First-principles data

[DFT (PBE)] NiPdPtFe (Pmmm, no. 47), uniaxial strain ε = -1% along [001]: net magnetization = 1.2 μB per atom
[DFT (PBEsol)] MgPb2S2Se (P3m1, no. 156) (remark: without LO-TO splitting): ω_max(Γ) = 269 cm-1
[DFT-LDA] AsVSe2Te2 (P2/m, no. 10), in the unit cell of SbVSe2Te2: net magnetization = 0.0 μB per atom
[DFT-LDA] In2PSb (P-4m2) (remark: without LO-TO splitting): ω_max(Γ) = 286 cm-1
[DFT (PBEsol)] TiCe2O6 (P-3m1, no. 164): calculated direct band gap = 1.126 eV
[GFN1-xTB (tight binding)] GeSi6 (R3m, no. 160), +3% [11-20]/[1-100] shear strain: calculated direct band gap = 0.945 eV
[DFT (PBEsol)] NiCo (P4/nmm, no. 129): density of electronic states g(E) within roughly 0.2 eV on either side of the Fermi level = 1.268 states/eV per atom, spin polarization near the Fermi level = -74.89 %, largest local magnetic moment (spin contribution) = 1.627 Bohr magnetons [experimental value: NiCo (alloy, Fm-3m): ordered moment = 1.8 μB (for Co, neutron diffuse scattering)]
[r2SCAN meta-GGA] CoCl2, 2D sheet: electron affinity = 5.4 eV
[SevenNet-l3i5 (machine-learned potential)] ordered YTa0.5Nb0.5O4 (C2, no. 5), biaxial ε_∥ = -1%, (001) plane: ΔE vs. the undeformed cell = 1.471 meV per atom, average in-plane stress (tensile positive) = -1.929 GPa
[PBE+D3(BJ)] ZrHf2Se5Te (Cm, no. 8), biaxial ε_∥ = +1.5%, (100) plane: ΔE vs. the undeformed cell = 1.992 meV per atom, average in-plane stress (tensile positive) = 0.902 GPa
[DFT (PBEsol)] MgO (F-43m) (remark: without LO-TO splitting): ω_max(Γ) = 499 cm-1 [experimental value: MgO (rocksalt, Fm-3m): highest zone-centre phonon = 401 cm⁻¹ (powder, IR absorption)]
[optB88-vdW] 2H-Au, biaxial ε_∥ = +1%, (11-20) plane (remark: without LO-TO splitting): ω_max(Γ) = 143 cm-1
[DFT (PBE)] GaLaLi2 (Fm-3m, no. 225): volume = 20 A^3/atom
[vdW-DF] NaMnO2 (P-1), +1% uniaxial strain along [001]: largest local magnetic moment (spin contribution) = 3.462 Bohr magnetons [experimental value: unstrained NaMnO2 (P-1): ordered moment = 2.92 μB (for Mn, neutron powder diffraction)]
[BLYP] Cr3Si (Pm-3n): density of electronic states g(E) within roughly 0.2 eV on either side of the Fermi level = 0.749 states/eV per atom
[HSE06 hybrid DFT] WSSe, 2D sheet, biaxial in-plane strain ε = -0.75%: calculated direct band gap = 2.480 eV
[RPBE] NbReTe4 (P3m1, no. 156), at p = 3 GPa: calculated band gap = 0.0 eV
[GFN1-xTB (tight binding)] SiGe7 (P-43m), -1% biaxial strain in the (001) plane: volume = 24 A^3/atom
[PET-OMat-S (machine-learned potential)] NiAuO2 (P-4m2, no. 115): volume = 13 A^3/atom
[r²SCAN0] ZnCdAsBr (R3m, no. 160), in the unit cell of CdZnAsI: calculated direct band gap = 0.840 eV
[PET-OMat-S+D3(BJ) (machine-learned potential)] ordered Sc0.5In0.5N (P4/mmm, no. 123), uniaxial strain ε = -1.5% along [001]: ΔE vs. the undeformed cell = 2.198 meV per atom, axial stress under uniaxial loading (tensile positive) = -3.932 GPa
[DFT (PBE)] ordered Ge0.4Si0.6 (Cm, no. 8), at p = 1 GPa: conduction-band effective mass = 0.23 m0
[PET-MAD-S 1.6 (machine-learned potential)] ordered Sn1.5Ge1.5N4 (R3, no. 146): polycrystalline shear modulus in the Voigt-Reuss-Hill approximation = 66.83 GPa, VRH-averaged elastic modulus E = 174.4 GPa, c11 = 248.8 GPa, c12 = 92.40 GPa, c13 = 88.50 GPa, c33 = 311.4 GPa
[PET-MAD-S 1.6 (machine-learned potential)] ordered CuInS0.5Se1.5 (C2, no. 5), biaxial ε_∥ = +4.5%, (100) plane: volume = 24 A^3/atom
[rigid-ion Morse (force field)] SnTiBa2O6 (Pmm2, no. 25) (remark: doubtful): volume = 13 A^3/atom
[DFT (PBEsol)] TaSiC2 (P3m1, no. 156), (0001)-plane biaxial strain: +2.4%, cell clamped out of plane: average nearest-neighbour interatomic distance = 1.985 Å, shortest bond length from C to its first coordination sphere = 1.921 Å, maximum first-shell bond length around carbon = 2.153 Å
[DFT-LDA] SnSrBr4 (P4/nmm, no. 129), at p = 4 GPa: calculated band gap = 2.0 eV
[DFT (PBEsol)] Rb3CuO2 (P21/c), +2.25% shear strain between [100] and [010]: conduction-band effective mass = 0.72 m0
[WC] BiSbSe3, 2D sheet, biaxial in-plane strain ε = +2.4%: electron affinity = 5.4 eV
[GLLB-SC] GaAgTe2 (I-42d, no. 122): calculated band gap = 0.8 eV [experimental value: band gap = 1.32 eV (chalcopyrite, 300 K)]
[PET-MAD-S 1.6 (machine-learned potential)] AlIn2N2As (P3m1, no. 156) (remark: doubtful: the cell is unstable against strain in DFT): c11 = 150.3 GPa, c12 = 80.31 GPa, c13 = 9.46 GPa, c33 = 44.16 GPa, c44 = -35.67 GPa
[rSCAN] In3CoNi2 (Cmmm, no. 65) (remark: doubtful: the average over energy may be far from the value at the Fermi level itself, and can even change the other way): density of electronic states g(E) within roughly 0.2 eV on either side of the Fermi level = 0.564 states/eV per atom